First-principles data

We ran PET-MAD-S 1.6 (machine-learned potential) on ordered InAs0.625Sb0.375 in No. 6 and found that its Debye temperature from elastic constants is 211.8 K. When AlInGa4N6 in Cm is calculated with HSE06@PBE, the calculated energy band gap is 2.69 eV. When ordered Mo0.5W0.5Te2 in No. 187 is calculated with GGA-PBE (remark: doubtful: it includes the strain energy of another functional's geometry), the heat of formation is -0.18 eV/atom. We ran GGA-PBEsol on wurtzite AsGa and found that its calculated energy band gap is 0.44 eV. Experiment gives AsGa (zincblende, F-43m) a band gap of 1.43 eV. When ordered In0.5Al0.5N in No. 156 is calculated with GW (G₀W₀@LDA), the calculated direct band gap is 1.856 eV. Measurements on In0.5Al0.5N (alloy, wurtzite, P63mc) find an optical gap of 2.56 eV (film, sputtered on sapphire, degenerate n-type 10^20-10^21 cm-3, Burstein-Moss shifted). We ran mBJ on FeLa2O6Sc in No. 148 (at 20 GPa) and found that its net magnetic moment μ is 0.10 μ_B/atom. When AsFeLiO4 in No. 62 (on the lattice of LiFePO4) is calculated with GGA-PBEsol, the highest spin magnetic moment among all atomic sites is 3.316 μ_B. We ran GGA-PBEsol on Al6Ir2Pt in No. 47 (+1% biaxial strain in the (001) plane) and found that its calculated energy band gap is 0.00 eV. We ran GGA-PBEsol on Pd3Pt5Si8 in No. 6 (at 4.5 GPa) and found that its average volume per atom is 14.4 Å3/atom. When a freestanding sheet of HfS2Se2Zr is calculated with optB88-vdW, the CBM depth below vacuum is 5.30 eV. When K2NiO2 in No. 139 (-3% biaxial strain in the (001) plane) is calculated with PET-OMat-S (machine-learned potential) (remark: without LO-TO splitting), the highest optical phonon frequency at Γ is 768 1/cm. When ordered Ge0.25Si0.75 in No. 10 (+1% uniaxial strain along [100]) is calculated with GFN1-xTB (tight binding) (remark: without LO-TO splitting), the highest optical phonon frequency at Γ is 441 1/cm. Experiment gives Ge0.25Si0.75 (diamond-type random alloy, Fd-3m) a highest zone-centre phonon of 502 cm⁻¹ (film, 300 K, Raman scattering). We ran revTPSS on rutile (O2Ti) (remark: doubtful: it includes the strain energy of another functional's geometry) and found that its total energy with respect to the C2/m structure is -5.11 meV atom⁻¹. When C4Hf3NZr2 in No. 160 is calculated with SevenNet-l3i5 (machine-learned potential), the compression modulus is 232 GPa. When O9Sr3Ti2Zr in No. 164 (+1.5% biaxial strain in the (11-20) plane, other dimensions held) is calculated with GGA-PBEsol (remark: doubtful), the hole conductivity effective mass (directional harmonic mean) is 1.200 mₑ. When ordered PtSi0.5Ge0.5 in No. 26 is calculated with TPSS, the DOS near EF (about ±0.2 eV) is 0.243 states/eV per atom. When CsCl-type CoTi is calculated with r2SCAN meta-GGA, the elastic constant C12 is 104.5 GPa, the elastic constant C44 is 89.78 GPa, the highest spin magnetic moment among all atomic sites is 1.364 μ_B, the ν_VRH is 0.269, the longitudinal sound velocity vl (polycrystalline) is 6.457 km s⁻¹ and the vt (polycrystal) is 3.627 km s⁻¹. Measurements on it find a C12 of 129 GPa (rectangular parallelepiped resonance) and a C44 of 68 GPa (rectangular parallelepiped resonance). When Bi5In6Sb in No. 25 is calculated with WC (remark: doubtful: it includes the strain energy of another functional's geometry), the heat of formation is -0.01 eV/atom. We ran revPBE on GaIn2N5Sc2 in No. 160 (remark: doubtful: it includes the strain energy of another functional's geometry) and found that its heat of formation is -0.64 eV/atom. We ran DFT-LDA on Ge2HfO6Ti in No. 225 and found that its effective mass of electrons is 0.27 mₑ. When body-centered tetragonal Sn in No. 139 is calculated with rSCAN, the average volume per atom is 27.2 Å3/atom. In the lab, Sn (I4/mmm) shows a volume of 29.51 Å³/atom (diffraction). We ran rSCAN on IrNiSi2 in No. 31 (-3% biaxial strain in the (001) plane) and found that its DOS near EF (about ±0.2 eV) is 0.162 states/eV per atom. We ran HSE06@PBE on wurtzite CdSe in No. 186 and found that its calculated energy band gap is 1.43 eV. When it is measured, the band gap is 1.75 eV (n-type). We ran r2SCAN meta-GGA on GaTi3 in No. 194 (on the lattice of Ti3Sn) and found that its mean nearest-neighbour distance is 2.879 Å and its Ga-site bond length averaged over the 12 nearest neighbours is 2.922 Å.